Q: What does DFT (r2SCAN) give for Sr2Bi2O5 [Pnma]?
A: The cell volume per atom is 18.9 Å3/atom.

As measured, Na2CdGe2S6 (Cc) has a volume of 23.99 Å³/atom (296 K, diffraction).
Q: What does BEEF-vdW give for Na2CdGe2S6 [Cc]?
A: The cell volume per atom is 25.4 Å3/atom.

Experimentally, CaSiN2 (Pbca) has a volume of 12.11 Å³/atom (150 K, diffraction).
Q: What does revPBE+D3 give for CaSiN2 [Pbca]?
A: The cell volume per atom is 11.9 Å3/atom.

Measurements on BaNd2Ti3O10 (P21/m) find a volume of 12.99 Å³/atom (diffraction).
Task: estimate the HSE06+D3 result for BaNd2Ti3O10 [P21/m] (remark: it relaxed far from the starting structure).
Answer: cell volume per atom 12.7 Å3/atom